- Pd4GeSe8 [I-4m2], point defect Ge_Se^× (3-fold site), 26-atom cell: r2SCAN-L average DOS within approximately ±0.4 eV of the Fermi level 0.483 states/eV per atom
- WNb2S5Se [Cm], point defect V_W^×, 36-atom cell: HSE06+D3(BJ) average DOS within approximately ±0.4 eV of the Fermi level 0.397 states/eV per atom
- MnMoFe2 [Immm]: r²SCAN (remark: doubtful) average DOS within approximately ±0.4 eV of the Fermi level 0.875 states/eV per atom, spin polarisation near the Fermi level 12.00 %, max. atomic spin moment m_s 3.014 μ_B
- W2Cr2CN3 [P-6m2], Mo substituting for W, 25% Mo: GGA-PBEsol average DOS within approximately ±0.4 eV of the Fermi level 0.551 states/eV per atom
- Cu3AuBa2As4 [C222], point defect Sn_As (site 1 of 3), 1 in 12: r²SCAN average DOS within approximately ±0.4 eV of the Fermi level 0.350 states/eV per atom
- NbO [Pm-3m]: LDA average DOS within approximately ±0.4 eV of the Fermi level 0.411 states/eV per atom
- AgYMg4 [Pmma], point defect Ca_Mg (next to 2 Ag, 8 Mg and 2 Y), 1 in 16: r²SCAN average DOS within approximately ±0.4 eV of the Fermi level 0.496 states/eV per atom
- ZnPt2Rh [I4/mmm], point defect V_Pt^×, 32-atom cell: GGA-PBEsol average DOS within approximately ±0.4 eV of the Fermi level 0.978 states/eV per atom, max. atomic spin moment m_s 0.000 μ_B
- BaPtIrGe2 [I-4m2], neutral Ba vacancy, 25-atom cell: HSE06 average DOS within approximately ±0.4 eV of the Fermi level 0.245 states/eV per atom
- Ga8AgMg2 [P4/mmm]: GGA-PBEsol average DOS within approximately ±0.4 eV of the Fermi level 0.369 states/eV per atom
- antiperovskite InNi3N: optPBE-vdW average DOS within approximately ±0.4 eV of the Fermi level 0.500 states/eV per atom
- Pd4La2As3P [P-4m2], point defect Au_Pd (site 1 of 3), 1 in 16: HISS average DOS within approximately ±0.4 eV of the Fermi level 0.253 states/eV per atom
- V3C2 [Cmcm], point defect Fe_V (4-fold site), 1 in 18: GGA-PBEsol average DOS within approximately ±0.4 eV of the Fermi level 0.587 states/eV per atom
- CuMgSi [P31m], point defect Sn_Si (next to 6 Cu and 3 Mg), 1 in 9: r²SCAN average DOS within approximately ±0.4 eV of the Fermi level 0.372 states/eV per atom
- Ti5Si2Bi [Fmmm], point defect As_Si, 1 in 8: HSE12s average DOS within approximately ±0.4 eV of the Fermi level 0.686 states/eV per atom
- NiPd3Si4 [Pm], point defect Ni_Pd^× (site 3 of 3), 32-atom cell: r²SCAN average DOS within approximately ±0.4 eV of the Fermi level 0.289 states/eV per atom
- Ba2Pd4SbBi3 [C222], Si substituting for Bi (4-fold site), 1 in 9: HSE06 average DOS within approximately ±0.4 eV of the Fermi level 0.415 states/eV per atom
- AgIrBa2C [P4/mmm], point defect Ir_Ag^×, 30-atom cell: LDA average DOS within approximately ±0.4 eV of the Fermi level 0.389 states/eV per atom
- Ba2Pd6BAs [R-3m], F substituting for B, 1 in 4: r²SCAN average DOS within approximately ±0.4 eV of the Fermi level 0.453 states/eV per atom
- Y8GaAl2 [P-1]: GGA-PBEsol average DOS within approximately ±0.4 eV of the Fermi level 1.051 states/eV per atom
- Nb10Si7 [P-31m], point defect Ga_Si (6-fold site), 1 in 14: GGA-PBEsol average DOS within approximately ±0.4 eV of the Fermi level 0.504 states/eV per atom
- Ru6TiSi5 [C2/m], point defect V_Si^× (site 1 of 3), 36-atom cell: HSE06 average DOS within approximately ±0.4 eV of the Fermi level 0.154 states/eV per atom
- MnCrV2Ta2 [P4mm]: GGA-PBEsol average DOS within approximately ±0.4 eV of the Fermi level 0.826 states/eV per atom, energy of mixing ΔE_mix (reference states: V4CrMn and Ta4CrMn, both in space group P4/mmm) 31.32 meV/atom
- MnTe2 [Cmcm]: rVV10 average DOS within approximately ±0.4 eV of the Fermi level 0.326 states/eV per atom, max. atomic spin moment m_s 3.136 μ_B; vs expt.: MnTe2 (Pa-3): ordered moment 4.28 μB (for Mn, 4 K, neutron diffraction)